Formula	Space group	Case	measured	Method	Result
B2CNi2Sr	#139	(112) surface plane, nonmagnetic calculation	-	r2SCAN	work function 3.51 eV
Gd2O2Se3	Fmm2	-	-	r2SCAN	magnetic moment 0.00 μB/atom
Ni2YZr	#59	-	-	r2SCAN	formation energy -0.39 eV/atom
CuAlTe2	Pmc21	-	CuAlTe2 (chalcopyrite, I-42d): density = 5.5 g/cm³	r2SCAN	density 5.24 g/cm³; energy above competing phases 11 meV/atom; cohesive energy 3.42 eV/atom
BiClO2Zn	#59	-	-	r²SCAN+D4	volume 17.3 Å³/atom
CuLaS2	#14	-	density = 5.29 g/cm³ (monoclinic, single crystal, directly measured density)	r²SCAN+rVV10	density 5.42 g/cm³; cohesive energy 5.34 eV/atom
BLaO3	#167	(10-14) surface plane	-	r²SCAN+rVV10	ionization potential 5.78 eV
N2NpSr	#166	-	-	r2SCAN	volume 16.5 Å³/atom
BaCuN	#131	-	BaCuN (C2/c): volume = 20.67 Å³/atom (diffraction)	r2SCAN	volume 19.5 Å³/atom
B6O12Tl2Zr	#148	-	-	r²SCAN+rVV10	volume 12.3 Å³/atom
Ba2NiSi	#187	-	-	r2SCAN	formation energy -0.31 eV/atom
AgAlSeS	P3m1	-	-	r²SCAN+rVV10	magnetic moment 0.00 μB/atom
GeHFClI	-	-	-	Quantum ESPRESSO (B86bPBE-XDM)	lattice energy 60.9 kJ/mol
Ca3Sb2	#62	sodium substituting for calcium	-	r²SCAN+rVV10, against HSE06's band edges	defect's donor level, below the conduction-band bottom 1.34 eV
beryllium-doped GaSb containing 40 mol% AlSb, with a dopant concentration of 10^19.65 cm⁻³, grown at 700 °C and anion share 0.5	-	-	-	HSE (33% exact exchange) with PBEsol spin-orbit shift	acceptor level 0.0184 eV
ZrNBr	Pmmn	-	-	HSE06+D3	calculated band gap 2.91 eV